First-principles data

Calculations on C4Br2F6Te (C2/c, no. 15) (under 3 GPa) with PET-MAD-S 1.6+D3(BJ) (machine-learned potential) yield an average volume per atom of 15.3 Å³ per atom.
Calculations on Sc4NbP5 (Immm, no. 71) with SevenNet-l3i5 (machine-learned potential) yield an average volume per atom of 18.1 Å³ per atom.
Calculations on anti-CdI2-type CTa2 (under 2.5 GPa) with PET-OMat-S (machine-learned potential) yield an average volume per atom of 13.8 Å³ per atom. Measurements on CTa2 (P-3m1) at ambient pressure find a volume of 13.77 Å³/atom (293 K, diffraction).
Calculations on ordered Mg0.25Cd0.25Hg0.5S (R3m, no. 160) with r2SCAN yield an average volume per atom of 25.1 Å³ per atom.